DFT results

LaScO2Se (Cmcm), +1.2% [100] uniaxial strain; GGA-PBEsol; E(ε) − E(0): 1.041 meV atom⁻¹; uniaxial stress (tension positive): 1.679 GPa
Mn2RuZnC (P4/mmm); PET-OMat-S (machine-learned potential) (remark: not the ground state); E_f: 0.0 eV/atom
Sc2BiSb (P3m1), P3m1-type order, 12% pairs of dissimilar atoms; r²SCAN; near-Fermi-level density of states (DOS, window half-width ≈ 0.4 eV): 0.218 states/eV per atom; relative energy taking the P3m1 atomic ordering with 25% unlike-species pairs as zero: 0.368 meV atom⁻¹
Gd2O2Te (I4/mmm); GGA-PBEsol; max. atomic spin moment ms: 6.764 μB
GaCuS2 (R-3m); r²SCAN; computed Eg: 0.8 eV [measured: GaCuS2 (phase not stated): band gap 2.4 eV (direct)]
CeCuHf2N4 (Cmcm); HISS; max. atomic spin moment ms: 0.915 μB
Ca2PdAu3In2 (P3m1), at 2 GPa; PBEsol+SOC; near-Fermi-level density of states (DOS, window half-width ≈ 0.2 eV): 0.473 states/eV per atom
Sr2LuInTe4 (P2/m), same cell size and shape as Sr2LaInTe4; B1WC; computed Eg: 0.9 eV
VMn2Si (P4/mmm), (001) biaxial strain, ε = -1.5%; r²SCAN (remark: doubtful); net magnetization: 0.6 μB/atom
AuAgC4N4 (P2/c); GGA-PBEsol (remark: doubtful); E_f: 0.6 eV/atom
Nb2Rh (Fmmm); rev-vdW-DF2; average volume per atom: 17 Å³/atom
zinc metagermanate (R32); r²SCAN+rVV10; E_f: -1.8 eV/atom
CuAgB2Se4 (I-4), (001) biaxial strain, ε = +0.5%; PET-MAD-S 1.6 (machine-learned potential); E(ε) − E(0): 0.305 meV atom⁻¹; half-trace of the in-plane stress tensor (compression negative): 0.534 GPa
NaYCo4O8 (F-43m), (001) biaxial strain, ε = -2%; GGA-PBEsol; average volume per atom: 10 Å³/atom
TiO3 (Cmcm); PBEsol+DMFT; maximum dynamically screened moment of a d shell in the paramagnetic state: 0.033 μB; maximum instantaneous local moment of a d shell: 1.163 μB
Hf2MnRh (P4/mmm); LDA; lowest optical phonon frequency at Γ (imaginary shown as negative): 86.34 cm^-1
SrPdF5 (Immm); SevenNet-0 (machine-learned potential) (remark: doubtful: it relaxed to a cell whose proportions differ from the given one's by over 8%); E_f: -2.4 eV/atom
V4RhPt (F-43m); HSE; near-Fermi-level density of states (DOS, window half-width ≈ 0.2 eV): 0.453 states/eV per atom
Pt4CoAl5 (P4/mmm); SevenNet-0 (machine-learned potential); c11: 167.6 GPa; c12: 167.6 GPa; c13: 156.1 GPa; c33: 191.5 GPa; c44: -174.2 GPa
Ir8Ni (I4/mmm), +0.75% [100] uniaxial strain; LDA; computed Eg: 0.0 eV
Ti2TaVN2 (P4mm); GGA-PBEsol; reflectivity R(λ = 589 nm): 53.74 %; refractive index at 589 nm: 2.874; refractive index at 193 nm: 1.569
TiFe3Al2 (P4/mmm); BLYP (remark: doubtful: it includes the strain energy of another functional's geometry); E_f: -0.4 eV/atom
ordered MgZr0.5Ti0.5O3 (P4/mmm); TASK; computed Eg: 2.0 eV
hexagonal close-packed vanadium; LDA; near-Fermi-level density of states (DOS, window half-width ≈ 0.2 eV): 1.602 states/eV per atom; average vF: 3.473 10⁵ m/s; total energy with respect to the body-centered cubic phase: 274.7 meV atom⁻¹
seifertite (SiO2) (Pbcn); GGA-PBEsol; Debye characteristic temperature from elastic data: 1191 K [measured: SiO2 (amorphous): Debye temperature 495 K (from elastic constants)]
Zr2Sn3S4Se6 (P3m1); SG4 (remark: doubtful: the gap is so narrow that the bands may be inverted); directionally averaged hole effective mass (harmonic mean): 0.257 mₑ
Cu2CdSiS4 (Ama2); r²SCAN+SOC; near-Fermi-level density of states (DOS, window half-width ≈ 0.4 eV): 0.216 states/eV per atom
YFe (P63/mmc); PET-OMat-S (machine-learned potential); E_f: 0.1 eV/atom
dhcp cobalt; GGA-PBEsol; average volume per atom: 10 Å³/atom [measured: Co (Fm-3m): volume 11.13 Å³/atom (diffraction)]
Y2AuMg (Fm-3m); HSE; computed Eg: 0.0 eV
Bi2WO6 (C2/m), -1.5% uniaxial strain along [010]; mBJ; me*: 1.17 mₑ
C4H5BrN2O (P-1), -1% biaxial strain in the (001) plane; HSE06+D3; first-shell C bond distance (max.): 1.472 Å